Calculated properties

With r2SCAN+rVV10, we obtain for In5Te6 (C2/m) a bare conduction-electron plasma energy E_p of 4.07 eV, a lowest bare plasma energy over all polarisations of 3.89 eV, an energy of the lowest-lying plasmon of 14.45 eV, an absorptance averaged over the solar spectrum in the opaque limit of 52 %, a T_lum (film thickness 10 nm) of 29 % and a spectral width of the hyperbolic regime of 0.00 eV.
Calculations on hexagonal Y₃Rh₂IrZn₃ (P-62m) with r2SCAN yield a volume-specific absorption cross-section σ_abs/V of a small sphere in H₂O (400–700 nm) of 15 μm²/μm³ and a volume-specific absorption cross-section σ_abs/V of a small sphere in H₂O (700–1350 nm) of 4.4 μm²/μm³.
Calculations on C14H15NO2 (Aea2) with r2SCAN+rVV10 shifted to the HSE06 gap yield a zero-frequency electronic refractive index of 1.79, an ε_inf of 3.21, a real refractive index (589 nm) of 1.86, a Δn (long-wavelength limit) of 0.371, an optical birefringence at 589 nm of 0.441 and an Abbe number of 15.
When EuZrS3 (Pnma) is measured, the volume is 22.28 Å³/atom (296 K, diffraction). Calculations on orthorhombic EuZrS₃ (Pnma) with r2SCAN yield a V/N of 22.9 Å^3/atom.